DFT results

When the (1 0 0) face of Al₃As₂Sb (No. 119) (4.2 Å film) is calculated with PBEsol, the ionization energy is 5.1 eV.

When the (110) surface of 3C-SiC (F-43m) (7.7 Å film, hydrogen-capped) is calculated with HSE06@PBE, the ionization energy is 5.7 eV.

We ran PBE on the (11-20) surface of In2PSb (R3m) (8.8 Å film) and found that its ionization energy is 4.8 eV.

When a two-dimensional crystal of CdI2-type HfSe₂ (4 layers) is calculated with rev-vdW-DF2, the ionization energy is 5.7 eV.

We ran HSE06@PBE on the (0 0 1) face of LuAgSe₂ (No. 19) (13.4 Å film) and found that its ionization energy is 6.4 eV.

When the (1 0 0) face of Cd₃STe₂ (No. 119) (6.8 Å film) is calculated with HSE06@PBE, the ionization energy is 5.8 eV.

We ran LDA on the (1 1 0) face of HInO₂ (No. 31) (13.6 Å film) and found that its ionization energy is 6.9 eV.

When the (100) surface of ZrO2 (P42/nmc) (3.6 Å film) is calculated with PW91, the ionization energy is 6.1 eV.

We ran optB86b-vdW on a two-dimensional crystal of Zr₂Se₃S (No. 8) (2 layers) and found that its ionization energy is 5.8 eV.

We ran r2SCAN on the (1 0 0) face of Al₃PAs₂ (No. 119) (4.0 Å film) and found that its ionization energy is 5.9 eV.

When the (1 0 0) face of GeSi₃ (No. 31) (3.9 Å film, hydrogen-capped) is calculated with LDA, the ionization energy is 5.0 eV.

We ran PBEsol on a two-dimensional crystal of BiSbSeTe₂ and found that its ionization energy is 5.1 eV.

When a neutral Ge vacancy in a sheet of GeSb2Se2Te2 (28-atom cell) is calculated with rVV10 (remark: doubtful), the ionization energy is 5.8 eV.

When the (1 1 0) face of Cd₂Sn₃O₈ (No. 12) (10.9 Å film) is calculated with r2SCAN, the ionization energy is 7.0 eV.

We ran HSE06@PBE on the (0 1 0) face of Mg₂ZnO₃ (No. 71) (8.5 Å film) and found that its ionization energy is 6.4 eV.

When the (1 0 0) face of BAl₂P₂As (No. 44) (9.2 Å film) is calculated with SCAN, the ionization energy is 5.7 eV.

When a two-dimensional crystal of GeBrI (No. 156) (3 layers) is calculated with rev-vdW-DF2 (remark: doubtful), the ionization energy is 5.4 eV.

When the (110) surface of InN (F-43m) (10.6 Å film) is calculated with revTPSS, the ionization energy is 5.2 eV.

Measurements on SnSe (orthorhombic (GeS-type, Pnma)) find an ionisation energy of 4.92 eV ((100) face, XPS secondary cut-off). We ran rev-vdW-DF2 on a two-dimensional crystal of α-SnSe (4 layers) and found that its ionization energy is 4.5 eV.

In the lab, TiO2 (P42/mnm) shows an ionisation energy of 7.36 eV (single crystal, (001) face, photoelectron spectroscopy). When the (001) surface of TiO2 (Pnma) (18.1 Å film) is calculated with AM05, the ionization energy is 6.2 eV.

When the (0001) face of ScInO₃ (No. 148) (14.2 Å film) is calculated with HSE06, the ionization energy is 7.1 eV.

We ran r2SCAN on the (010) surface of AlNbO4 (Pbcn) (11.3 Å film) and found that its ionization energy is 7.1 eV.

We ran PBEsol on the (0 0 1) face of MgSnO₃ (No. 12) (12.0 Å film) and found that its ionization energy is 7.1 eV.

We ran PBEsol on the (1 0 0) face of LaCuOSe (No. 129) (8.0 Å film) and found that its ionization energy is 3.7 eV.